DFT results

CuAlSiO4 [I212121] (at 3 GPa) was studied in HSE03, where its calculated smallest direct gap equals 2.676 eV.
In experiments on CuInS1.5Se0.5 (alloy, I-42d), the band gap is 1.3 eV (film, spray pyrolysis). Cu2In2SeS3 [C2] was studied in DFT-PBEsol (remark: doubtful: the gap is so narrow that the bands may be crossed or inverted), where its calculated smallest direct gap equals 0.023 eV.
Cd2Zn3S5 [R3m] (+3.6% biaxial strain in the (0001) plane) was studied in DFT-PBE, where its calculated smallest direct gap equals 1.266 eV.
ordered Si0.5Ge0.5 [P-6m2] was studied in revPBE, where its calculated smallest direct gap equals 0.186 eV.
SnGe2O6 [C2] was studied in HSE06@PBE, where its calculated smallest direct gap equals 4.463 eV.
In2AlGaAsSb3 [Amm2] (+5.4% [001]/[010] shear strain) was studied in r2SCAN+D3(BJ) (remark: doubtful: the gap is so narrow that the bands may be crossed or inverted), where its calculated smallest direct gap equals 0.034 eV.
CdSnO2 [P4/nmm] (under 3 GPa) was studied in rev-vdW-DF2, where its calculated smallest direct gap equals 1.309 eV.
Within DFT (LDA), Sn2GeSiO8 [C2/m] is found to have a calculated smallest direct gap of 1.688 eV.
Within GLLB-SC, HfSn3O8 [C2/m] is found to have a calculated smallest direct gap of 3.916 eV.
When unstrained SnO2 (tetragonal, P42/mnm) is measured, the band gap is 3.6 eV. cassiterite (tin dioxide) (+1.6% uniaxial deformation along [001]) was studied in DFT-HSE06, where its calculated smallest direct gap equals 2.716 eV.
Experimentally, unstrained SiO2 (P42/mnm) has an optical gap of 8.75 eV (single crystal, 290 K, optical absorption threshold). Within LAK, silica [Pna21] (+0.8% uniaxial deformation along [001]) is found to have a calculated smallest direct gap of 6.009 eV.
Within HSE06@PBE, Cd4SnSiO8 [I-4] (+1.5% uniaxial strain along [001]) is found to have a calculated smallest direct gap of 2.481 eV.
As measured, unstrained Zr0.5Ti0.5O2 (alloy, Pbcn) has a band gap of 3.65 eV (diffuse reflectance at room temperature). ordered Zr0.5Ti0.5O2 [C2] (fixed ZrSnO4 cell) was studied in DFT-r2SCAN, where its calculated smallest direct gap equals 4.142 eV.
Within DFT (LDA), W2SSeTe2 [P3m1] is found to have a calculated smallest direct gap of 0.373 eV.
Within DFT-HSE06, LaCuS2 [P21/c] (uniaxial ε_[010] = +2%, ε⊥ = 0) is found to have a calculated smallest direct gap of 2.158 eV.
ordered Ba0.5Sr0.5F2 [P4/mmm] ((100) biaxial strain, ε∥ = +2%, ε⊥ = 0) was studied in DFT-PBE, where its calculated smallest direct gap equals 6.429 eV.
A nanosheet of zirconium disulfide (uniaxially strained in-plane by +4.8%, normal to a shortest lattice vector) was studied in DFT-r2SCAN, where its calculated smallest direct gap equals 1.716 eV.
Measurements on Al0.5In0.5N (alloy, wurtzite, P63mc) find an optical gap of 2.56 eV (film, sputtered on sapphire, degenerate n-type 10^20-10^21 cm-3, Burstein-Moss shifted). Within GW (G0W0@PBE), InAlN2 [P3m1] is found to have a calculated smallest direct gap of 1.379 eV.
Within HSE06@PBE, ordered Ge1.5Sn1.5N4 [R-3m] ((11-20) biaxial strain, ε = -1%) is found to have a calculated smallest direct gap of 1.658 eV.
Within HSE06@PBE, barium aluminum tantalate [Fm-3m] (input cell with Fm-3m symmetry) is found to have a calculated smallest direct gap of 5.478 eV.
Within DFT-PBE, ordered PbS0.2Te0.8 [I4/mmm] (under 4 GPa) (remark: doubtful: the gap is so narrow that the bands may be crossed or inverted) is found to have a calculated smallest direct gap of 0.132 eV.
barium hydride iodide [P4/nmm] (+1.12% [100]/[001] shear strain) was studied in GW (G0W0@LDA), where its calculated smallest direct gap equals 3.795 eV.
Al4SbAs3 [P-43m] was studied in r2SCANh, where its calculated smallest direct gap equals 1.566 eV.
InAl2N3 [Cmc21] was studied in HSE06@PBE, where its calculated smallest direct gap equals 2.664 eV.
Within PBE0@PBE, K2GeWF12 [Cmmm] (fixed K2SnWF12 cell) is found to have a calculated smallest direct gap of 5.160 eV.
Mg3Zn5S7Se [P3m1] ((11-20) biaxial strain, ε = -2%) was studied in PBE+D4, where its calculated smallest direct gap equals 1.735 eV.
Within DFT (LDA), In8Se7S [Pm] is found to have a calculated smallest direct gap of 0.261 eV.
Within DFT-PBE, BaCa2Ti3O9 [Cmmm] ((100) biaxial strain, ε = +1%) is found to have a calculated smallest direct gap of 1.990 eV.
Within DFT (LDA), ordered Hf0.5Zr0.5O2 [Pban] is found to have a calculated smallest direct gap of 4.239 eV.
double perovskite Ba2ScNbO6 was studied in mBJ, where its calculated smallest direct gap equals 3.634 eV.
Li6TaNbO16 [C2] was studied in HSE06@PBE, where its calculated smallest direct gap equals 4.564 eV.
When GaAs0.5P0.5 (alloy, F-43m) is measured, the smallest direct gap is 2.04 eV (polycrystal, 1e+17 carriers per cm³, 300 K, electroreflectance). Within AM05, ordered GaAs0.5P0.5 [Cm] is found to have a calculated smallest direct gap of 1.080 eV.